## CdSe₄Zn₃ in #25, biaxial ε_∥ = +3.6%, (100) plane
HSE06@PBE results
computed band gap: 1.3 eV
measured: CdSe4Zn3 (alloy, F-43m): band gap 2.46 eV (film, 15 K, photoluminescence)

## rutile MgF2 in P42/mnm, -1.2% biaxial strain in the (001) plane
HSE06@PBE results
computed band gap: 9.4 eV
measured: unstrained MgF2 (P42/mnm): band gap 12.4 eV (reflectance)